r²SCAN gives Li5AuAs2 [P63/mmc] an energy of formation of -0.71 eV/atom.

r2SCAN+rVV10 predicts that Bi1 Na1 Ni3 S2 [R-3m] has a density of 6.39 g/cm³, an energy above competing phases of 118 meV/atom, a cohesive energy of 3.91 eV/atom and a states at Fermi level of 0.47 per eV per atom.

r2SCAN+rVV10 predicts that Br1 Mn2 N1 [R-3m] has a volume of 14.8 Å³/atom.

PBEsol, harmonic gives Al1 B2 Bi1 O6 [R-3] a lowest optical phonon at Γ (negative if imaginary) by PBEsol of 120 cm⁻¹, a highest phonon at Γ without the LO shift by PBEsol of 1249 cm⁻¹, a lowest phonon among the waves that double the cell (negative if imaginary) by PBEsol of 58 cm⁻¹, a most imaginary phonon (negative, or 0 if there is none) by PBEsol of 0 cm⁻¹, a top of the phonon spectrum by PBEsol of 1363 cm⁻¹ and a mean phonon frequency by PBEsol of 525 cm⁻¹.

r2SCAN+rVV10 predicts that TlBe2F5 [R3] has a volume of 14.1 Å³/atom. As measured, TlBe2F5 (P2/c) has a volume of 14.79 Å³/atom (diffraction).

r²SCAN gives As1 O4 Tl3 [I-43m] a net moment of 0.00 μB/atom.

r2SCAN+U gives Ni1 O1 [P63/mmc] a density of 6.72 g/cm³ and an energy above competing phases of 79 meV/atom. Measurements on Ni1 O1 (Fm-3m) find a density of 6.79 g/cm³ (298 K).

r2SCAN+rVV10 predicts that As3 Ca2 Mn2 Sb1 [Pmn21] has a largest atomic moment of 3.85 μB, a magnetisation of 0.00 T, a size of the spin polarisation at Fermi level of 0.0 % and a lead of parallel spins over the best other order of -454 meV per magnetic atom.

r2SCAN+rVV10 predicts that H2 Na1 O4 Sb1 [Fdd2] has an energy of formation of -1.51 eV/atom.

r²SCAN predicts that Be3 Ca1 Si3 Y2 [P-62m] has a volume of 18.0 Å³/atom.

r2SCAN+rVV10 predicts that pyrite-type PbO2 has a density of 10.38 g/cm³, an energy above competing phases of 22 meV/atom, a cohesive energy of 3.94 eV/atom and a states at Fermi level of 0.04 per eV per atom. Measurements on PbO2 (P42/mnm) find a cohesive energy of 970.7 kJ/mol (standard enthalpy of atomisation at 298 K). Measurements on PbO2 (plattnerite (tetragonal), P42/mnm) find a density of 9.4 g/cm³.

r²SCAN gives Cr3N2 [I4/mmm] a density of 6.14 g/cm³, an energy above competing phases of 83 meV/atom, a cohesive energy of 4.61 eV/atom and a states at Fermi level of 0.10 per eV per atom.

HSE06+D3 gives Cl2 H6 N2 Ni1 [C2/m] a net moment of 0.00 μB/atom.

PBEsol predicts that Na1 O4 P1 Zn1 [P21/c] has an energy of formation of -2.13 eV/atom.

r²SCAN predicts that F1 Lu1 Se1 [Pnma] has a volume of 20.2 Å³/atom.

HSE06 gives Bi1 Li1 O2 [C2/c] a theoretical least direct gap of 2.59 eV.

r²SCAN predicts that Cr1 Hf1 S3 [Pna21] has a largest altermagnetic splitting of 0.16 eV, a mean altermagnetic splitting of 0.031 eV and a lead of the best altermagnetic order over the best other of 3.9 meV per magnetic atom.

r²SCAN gives F5 Ni1 Rb2 [P4/mmm] a density of 3.75 g/cm³, an energy above competing phases of -17 meV/atom and a cohesive energy of 3.93 eV/atom.

PBE gives WB6 [C2221] a net moment of 0.00 μB/atom.

HSE06 predicts that elpasolite Cs2KCoF6 has a theoretical band gap of 5.36 eV.

r²SCAN gives Zn3PtS4 [Pm-3m] a net moment of 0.00 μB/atom.

HSE06 predicts that Cu1 Li1 S1 [R3] has a theoretical least direct gap of 2.92 eV, a density of 3.70 g/cm³ and an energy above competing phases of 21 meV/atom.

r²SCAN predicts that Cu2 F5 H4 N1 [Cc] has an energy of formation of -1.38 eV/atom.

r2SCAN+U predicts that LiCoGeO4 [Imma] (element: Li) has a mean binding energy of the Li of 5.37 eV per atom, a mean voltage for removing all the Li of 5.37 V, a swelling with the Li, against the emptied crystal of 2.5 %, an energy above rivals with all the Li removed of 210 meV per atom and a largest strain on taking out all its Li of 2.1 %.

r²SCAN gives Br4 S2 Te2 Zr3 [P2/m] an energy of formation of -1.49 eV/atom.

HSE06 gives Al2 As2 Se1 Sn1 [R3m] a theoretical least direct gap of 1.26 eV.

r²SCAN gives Al2 O5 Sn1 [C2/c] a volume of 9.7 Å³/atom.

r²SCAN predicts that Cr1 K1 Mn1 Se2 [I-4m2] has an energy of formation of -0.99 eV/atom.

r2SCAN+rVV10 gives SbAsS3 [P21/c] an energy of formation of -0.23 eV/atom.

r2SCAN+U gives F6 Mn1 Pd1 Tl2 [P4/mmm] a net moment of 0.00 μB/atom.

r²SCAN predicts that Be1 O3 Ti1 [Fddd] has a volume of 9.2 Å³/atom.

r2SCAN+rVV10 gives Se1 Te3 Zn4 [P-4m2] a theoretical least direct gap of 1.63 eV.